Computed values

PBEsol predicts that MnFe2 intermetallic (Cmcm) has a bulk elastic modulus of 323 GPa.

r2SCAN predicts that Cd2CaC3N6 (C2/m) has a bulk elastic modulus of 90 GPa.

PET-OMAD-S+D3(BJ) (machine-learned potential) predicts that ordered Cd0.25Hg0.25Zn0.5Se (P3m1) has a bulk elastic modulus of 60 GPa.

MACE-MPA-0 (machine-learned potential) predicts that MgHgS2 (Pmc21) has a bulk elastic modulus of 51 GPa.

PBEsol gives Sr2Ge4Sb3As (Cm) a bulk elastic modulus of 48 GPa.

HSE06 gives ordered Ba0.5Ca0.5Si2 (C222_1) a bulk elastic modulus of 63 GPa.

MACE-MPA-0 (machine-learned potential) gives Cr3WSb8 (P422) a bulk elastic modulus of 65 GPa.

MACE-MPA-0 (machine-learned potential) predicts that Mg2LaTaO6 (magnesium lanthanum tantalum oxide) (C2/m) has a bulk elastic modulus of 126 GPa.

MACE-MPA-0 (machine-learned potential) gives Nb2Fe3Co intermetallic (R-3m) a bulk elastic modulus of 170 GPa.

PET-MAD-S 1.6 (machine-learned potential) gives BaSrMg intermetallic (F-43m) a bulk elastic modulus of 10 GPa.

PET-OMAD-S (machine-learned potential) gives Sc2HfIn3 intermetallic (P4/mmm) a bulk elastic modulus of 79 GPa.

PBEsol predicts that VTiGe2Si2 (F222) has a bulk elastic modulus of 152 GPa.

HISS predicts that NiPbO3 (nickel lead oxide) (R-3) (remark: doubtful: it relaxed to a cell whose proportions differ from the given one's by over 8%) has a bulk elastic modulus of 26 GPa.

PET-OMAD-S (machine-learned potential) predicts that LiNbO3-type magnesium titanium trioxide has a bulk elastic modulus of 167 GPa. When MgTiO3 (R-3) is measured, the bulk modulus is 161 GPa (single crystal, high-pressure single-crystal X-ray diffraction).

LDA predicts that RaSnO3 (radium tin oxide) (Pm-3m) has a bulk elastic modulus of 162 GPa.

PBEsol gives Sc2SSe2 (C2/m) a bulk elastic modulus of 56 GPa.